{"compound": "beryllium-doped GaP with a dopant concentration of 10^17.3 cm⁻³, grown at 750 °C and anion share 0.45", "method": "Our DFT code (r²SCAN)", "base-10 logarithm of the hole concentration per cm³": 17.26, "supersaturation expressed as a chemical potential difference [eV]": -1.04}
{"compound": "HfSeS", "space_group": "#87", "method": "r²SCAN+rVV10", "crystal density [g/cm3]": 6.02, "cohesion energy [eV atom⁻¹]": 5.76}
{"compound": "SbO(PO4)", "space_group": "C2/c", "method": "DFT-HSE06", "computed minimum direct band gap [eV]": 4.94}
{"compound": "AlGaPSe", "space_group": "#164", "method": "optB86b-vdW", "magnetic moment per atom [μB/atom]": 0.00}
{"compound": "RaBaPt2P2 (radium barium platinum phosphide)", "space_group": "#4", "system": "(100) surface plane", "method": "DFT-r2SCAN", "surface energy σ [J m-2]": 0.68}
{"compound": "rutile chromium dioxide", "space_group": "#136", "method": "DFT-r2SCAN", "magnetic moment per atom [μB/atom]": 0.67, "lab value": "saturation moment per atom 0.69 μB (rutile)"}
{"compound": "Li2SO4·H2O", "space_group": "#4", "method": "DFT-r2SCAN", "volume [Å³ per atom]": 10.2, "lab value": "volume 10.33 Å³/atom (diffraction)"}
{"compound": "LiBiCr2O8", "space_group": "R3", "method": "r²SCAN+rVV10", "ΔH_f [eV atom⁻¹]": -1.80}
{"compound": "Pt5Ga intermetallic", "space_group": "#189", "method": "DFT-r2SCAN", "volume [Å³ per atom]": 15.2}
{"compound": "LaNi2Sb2", "space_group": "P4/nmm", "method": "DFT-r2SCAN", "crystal density [g/cm3]": 8.18, "energy above the convex hull of competing phases [meV per atom]": -23, "cohesion energy [eV atom⁻¹]": 4.39, "electronic density of states at the Fermi level N(E_F) [per eV per atom]": 0.42}
{"compound": "Li3Ba4PdP2", "space_group": "R3m", "method": "DFT-r2SCAN", "crystal density [g/cm3]": 3.99, "energy above the convex hull of competing phases [meV per atom]": 38, "cohesion energy [eV atom⁻¹]": 3.14, "electronic density of states at the Fermi level N(E_F) [per eV per atom]": 0.18}
{"compound": "SrRh3B2 (strontium rhodium boride)", "space_group": "#191", "method": "DFT-PBE", "magnetic moment per atom [μB/atom]": 0.00}
{"compound": "Al12Ga24N36 containing strontium as an impurity", "method": "VASP (PBE+U)", "defect level above the VBM [eV]": 1.154, "nonradiative hole capture barrier [eV]": 0.278, "temperature of the DLTS peak [K]": 591, "coefficient of radiative electron capture [10⁻¹³ cm³/s]": 0.0871}
{"compound": "1T-titanium disulfide", "method": "rev-vdW-DF2", "ΔH_f [eV atom⁻¹]": -1.40, "lab value": "formation enthalpy -400.8 kJ/mol (298.15 K)"}
{"compound": "Sc2Sr3O5Cl2", "space_group": "#139", "method": "DD-r²SCANH with spin-orbit coupling", "DD-r²SCANH direct–fundamental gap difference E_g,dir − E_g [eV]": 0.27}
{"compound": "RbBaF3 (rubidium barium fluoride)", "space_group": "#62", "system": "element: F, temperature: 800, vacancies: 0", "method": "PET-MAD, by classical dynamics", "remark": "an upper limit", "log10 of the F tracer diffusivity (or its upper bound) at 800 K in the defect-free crystal from universal MLIP molecular dynamics [cm²/s]": -5.82, "log ionic conductivity log₁₀ σ_F at 800 K, or its upper bound, from universal-potential MD simulations of the ideal crystal [S/cm]": -0.92}